compound, symmetry, system, theory, E_vac − E_CBM [eV], lab value
rhombohedral BiF₄Na (112̄0), "R3̄m, #166", 6.0 Å film, HSE06@PBE, 2.14, -
trigonal NiSeTe (112̄0), "P3m1, #156", 3.7 Å film, LDA, 4.52, -
monoclinic Br₃Sb, "C2/m, #12", "2D slab, 1 layer", HSE06@PBE, 3.94, -
orthorhombic SeSn, "Pnma, #62", "2D slab, 1 layer", HSE06@PBE, 3.23, "SeSn (orthorhombic (GeS-type, Pnma)): electron affinity = 4.03 eV ((100) face, photoemission plus optical absorption)"